DFT results

Crystal & Symmetry & System & Method & Remark & Maximum zone-center phonon frequency (no LO-TO splitting) [cm⁻¹] & experiment \\
\hline
Sc2InN3 & P2/m & - & PET-OMAD-S (machine-learned potential) & without LO-TO splitting & 619 & - \\
PdNiIn$_2$ & #225 & - & DFT-PBEsol & without LO-TO splitting & 160 & - \\
BiSbSe$_2$Te & #11 & 1 GPa & r²SCAN+D3(BJ) & without LO-TO splitting & 189 & BiSbSe2Te (alloy, R-3m) at ambient pressure: highest zone-centre phonon = 186.6 cm⁻¹ (5 K, Raman) \\
CdHgZn$_3$Te$_5$ & #44 & - & DFT-r2SCAN & without LO-TO splitting & 188 & - \\